Computed values

PBE run on tetragonal PrMn10Si2 [P4/nmm] finished: average volume per atom = 13.1 A^3/atom
SevenNet-l3i5 (machine-learned potential) run on cubic Ca2AlBiO6 [Fm-3m] finished: average volume per atom = 12.6 A^3/atom
PET-MAD-S 1.6 (machine-learned potential) run on trigonal AuInTe2 [P3m1] finished: average volume per atom = 33.9 A^3/atom
PBEsol run on cubic perovskite SnTiO3 finished: average volume per atom = 11.9 A^3/atom
PET-OMat-S (machine-learned potential) run on hexagonal WSi2 [P6422] finished: average volume per atom = 13.6 A^3/atom [experiment: WSi2 (I4/mmm): volume = 13.48 Å³/atom (diffraction)]
SCAN run on cubic CsPbBr3, +2% biaxial strain in the (111) plane finished: average volume per atom = 42.0 A^3/atom [experiment: unstrained CsPbBr3 (Pm-3m): volume = 40.45 Å³/atom (diffraction)]
PBE+U run on LiMnSn2F11 [C2/m] finished: average volume per atom = 14.2 A^3/atom
PBEsol run on cubic Ni2GeO4 [Fd-3m], no spin finished: average volume per atom = 9.8 A^3/atom
EAM (force field) run on L10 NiPt [P4/mmm] finished: average volume per atom = 12.6 A^3/atom
r2SCAN run on orthorhombic ordered HfSn0.5Ge0.5O4 [Cmmm], +1.5% biaxial strain in the (010) plane finished: average volume per atom = 11.9 A^3/atom
PET-MAD-S 1.6 (machine-learned potential) run on rhombohedral KYF4 [R-3m], -1.2% uniaxial strain along [11-20] finished: average volume per atom = 15.8 A^3/atom [experiment: unstrained KYF4 (P32): volume = 15.83 Å³/atom (293 K, diffraction)]
SevenNet-l3i5 (machine-learned potential) run on HfZnO3 [R32] finished: average volume per atom = 12.0 A^3/atom
CHGNet 0.3.0 (machine-learned potential) run on monoclinic BiSbSTe2 [Pm], +0.75% biaxial strain in the (001) plane (remark: doubtful: it relaxed to a cell whose proportions differ from the given one's by over 8%) finished: average volume per atom = 36.2 A^3/atom
PET-OMat-S (machine-learned potential) run on orthorhombic ZrW3Si2Ge2 [Pmm2] (remark: doubtful: it relaxed to a cell whose proportions differ from the given one's by over 8%) finished: average volume per atom = 16.4 A^3/atom
Stillinger-Weber (force field) run on CdHgTe2 [Pmc21] finished: average volume per atom = 33.8 A^3/atom
PBE run on monoclinic ordered CoCuAl0.5Ga0.5As [Pm] finished: average volume per atom = 14.1 A^3/atom